{"formula": "Ga2Al2BAs5", "sg": "R3m", "case": "-1.2% uniaxial strain along [0001]", "xc": "HSE06", "cell volume per atom [Å³/atom]": 20.9}
{"formula": "rhombohedral ordered Sn2.5Ge1.5C", "sg": "R3m, no. 160", "xc": "PBEsol", "cell volume per atom [Å³/atom]": 23.2}
{"formula": "huntite-type Al3B4O12Y", "xc": "HSE06", "cell volume per atom [Å³/atom]": 9.0, "experimental value": "volume = 9.02 Å³/atom (diffraction)"}
{"formula": "zircon-type lutetium vanadate", "xc": "PET-MAD-S 1.6 (machine-learned potential)", "cell volume per atom [Å³/atom]": 12.7, "experimental value": "volume = 12.80 Å³/atom (298 K, diffraction)"}
{"formula": "monoclinic AsFO", "sg": "P21/c, no. 14", "xc": "HSE06+D3(BJ)", "cell volume per atom [Å³/atom]": 16.1}
{"formula": "BaTaP2", "sg": "R-3m", "xc": "OFR2", "cell volume per atom [Å³/atom]": 21.9}
{"formula": "orthorhombic Ag2Mo", "sg": "Cmcm, no. 63", "xc": "r2SCAN", "cell volume per atom [Å³/atom]": 16.7}
{"formula": "hexagonal CuGa2Mg6", "sg": "P-62m, no. 189", "xc": "r2SCAN", "cell volume per atom [Å³/atom]": 18.9}
{"formula": "hexagonal Pt5Re", "sg": "P-62m, no. 189", "xc": "r²SCAN-L", "cell volume per atom [Å³/atom]": 15.5}
{"formula": "Fr4Mg2TeSe3", "sg": "Cm", "xc": "r2SCAN", "cell volume per atom [Å³/atom]": 41.2}
{"formula": "monoclinic HfIn2O7Si", "sg": "Cm, no. 8", "case": "uniaxial strain ∥ [001]: +1.6%", "xc": "HSE06", "cell volume per atom [Å³/atom]": 13.6}
{"formula": "NaInO2", "sg": "R-3m", "case": "-2.4% uniaxial strain along [1-100]", "xc": "PBEsol", "cell volume per atom [Å³/atom]": 12.3}
{"formula": "tetragonal perovskite strontium zirconium trioxide", "xc": "MACE-MPA-0 (machine-learned potential)", "cell volume per atom [Å³/atom]": 14.4, "experimental value": "SrZrO3 (Pnma): volume = 13.79 Å³/atom (diffraction)"}
{"formula": "tetragonal MnPd6Ta", "sg": "P4/mmm, no. 123", "case": "under 10 GPa pressure", "xc": "PBEsol", "cell volume per atom [Å³/atom]": 14.0}
{"formula": "MgCo4Zn3", "sg": "P4/mmm", "xc": "HSE06", "cell volume per atom [Å³/atom]": 13.4}
{"formula": "orthorhombic Ca2LaPdPt2Sn3", "sg": "Amm2, no. 38", "xc": "HSE06", "cell volume per atom [Å³/atom]": 22.7}